PBE+D3(BJ) run on GeSSe, two-dimensional (2D) nanosheet, two layers, turned 180°, S over S finished: lattice parameter a = 3.500 Å, mean nearest-neighbour distance = 2.480 Å, geometric thickness (center to center of the outermost atoms) = 8.822 Å, interlayer separation d (center to center) = 5.897 Å
LDA run on BiSbSe3, two-dimensional (2D) nanosheet, two layers, turned 180°, Se over a deeper Se (remark: doubtful) finished: EA = 5.31 eV
PBEsol run on PdPtAu2 (P-6m2), 2 + 2 superlattice finished: ΔHf = 0.01 eV atom⁻¹
WC run on BaPBr (Cc) (remark: doubtful: it includes the strain energy of another functional's geometry) finished: ΔHf = -1.09 eV atom⁻¹
PET-OMat-S+D3(BJ) (machine-learned potential) run on In3GaTeSeS2 (P3m1), 2 + 2 superlattice finished: atomic volume = 28.0 Å3/atom
HSE06 run on PtSe2, two-dimensional (2D) nanosheet, two layers, parallel, Se over a deeper Se finished: theoretical lowest direct bandgap = 1.295 eV
PBEsol run on Cd3STeSe (Pmm2), 1 + 1 superlattice finished: electron effective mass m* = 0.06 m₀
MACE-MPA-0 (machine-learned potential) run on PdRuNi2Ge2Si2 (Pm), 2 + 2 superlattice finished: atomic volume = 13.9 Å3/atom
PBEsol run on La6LuSc (Pmm2), 3 + 3 superlattice finished: electronic DOS in a window of about ±0.4 eV centered on the Fermi energy = 1.608 states/eV per atom
PBEsol run on AlAs finished: ΔHf = -0.43 eV atom⁻¹ [measured: formation enthalpy -28 kcal/mol]
PBE run on SnMoNi6 (Pmm2), 1 + 1 superlattice finished: theoretical bandgap energy = 0.00 eV
r2SCAN+D3(BJ) run on SnSe2, sheet, two layers, parallel, Se over Sn finished: lattice parameter a = 3.822 Å, mean nearest-neighbour distance = 2.711 Å, geometric thickness (center to center of the outermost atoms) = 9.530 Å, interlayer separation d (center to center) = 6.379 Å
rVV10 run on Nb2MoWS2Se6 (Pm), 2 + 2 superlattice finished: atomic volume = 21.5 Å3/atom
LDA run on MgCdZn2O4 (P-4m2), 1 + 1 superlattice finished: ΔHf = -1.89 eV atom⁻¹
LDA run on InPN2, sheet, two layers, parallel, N over N finished: electronic DOS in a window of about ±0.2 eV centered on the Fermi energy = 0.229 states/eV per atom, interlayer binding energy Eb of the two sheets = 0.164 J m-2
PBE run on BaSrCuO2Te (P4/mmm), 2 + 2 superlattice (remark: doubtful) finished: electronic DOS in a window of about ±0.4 eV centered on the Fermi energy = 0.278 states/eV per atom
PBEsol run on NbS2, two-dimensional (2D) nanosheet, two layers, parallel, S over Nb finished: electronic DOS in a window of about ±0.2 eV centered on the Fermi energy = 0.839 states/eV per atom
PBE run on Cs2CdPbBr3Cl3 (R-3m), 2 + 2 superlattice (remark: doubtful: it includes the strain energy of another functional's geometry) finished: ΔHf = -1.56 eV atom⁻¹
rev-vdW-DF2 run on MoTe2, two-dimensional (2D) nanosheet finished: ionization energy = 5.06 eV
PBEsol run on Na2O (Pn-3m) (remark: doubtful) finished: hole effective mass (harmonic mean over directions) = 0.792 m₀
PET-OMat-S (machine-learned potential) run on Rb2SnCdI6 (P4/m) finished: ΔHf = -1.04 eV atom⁻¹
PBE run on NbVW2Ge4Si4 (Pmma), 2 + 2 superlattice finished: electronic DOS in a window of about ±0.4 eV centered on the Fermi energy = 0.312 states/eV per atom
PET-OMat-S (machine-learned potential) run on FeCoPdNi (Pmmm) finished: atomic volume = 12.3 Å3/atom
PBE run on YScO3 (P3m1), 1 + 1 superlattice finished: hole effective mass (harmonic mean over directions) = 0.906 m₀
WC run on ScNbO4 (Cmmm) finished: theoretical bandgap energy = 2.07 eV [measured: ScNbO4 (monoclinic wolframite-type, P2/c): band gap 4.8 eV (powder, UV-vis diffuse reflectance)]
PBEsol run on Hg2Zn2TeSSe2 (R3m), 1 + 1 superlattice finished: atomic volume = 26.0 Å3/atom
r2SCAN+D3(BJ) run on CdBr2, two-dimensional (2D) nanosheet, two layers, turned 180°, Br over a deeper Br finished: theoretical bandgap energy = 3.75 eV
PET-OMAD-S (machine-learned potential) run on Ag2CuAl (P4/mmm) finished: atomic volume = 14.8 Å3/atom
rev-vdW-DF2 run on SnGe3S2Se2 (Pm) finished: ΔHf = -0.37 eV atom⁻¹
PBEsol+D3 run on Ga3P2As (Cm) finished: atomic volume = 21.1 Å3/atom
PET-OMAD-S (machine-learned potential) run on NbSiC2 (P6_3mc) finished: bulk modulus K = 192 GPa
r2SCAN+D3(BJ) run on InGaSeTe, two-dimensional (2D) nanosheet, two layers, parallel, Se over a hollow (remark: doubtful) finished: EA = 4.51 eV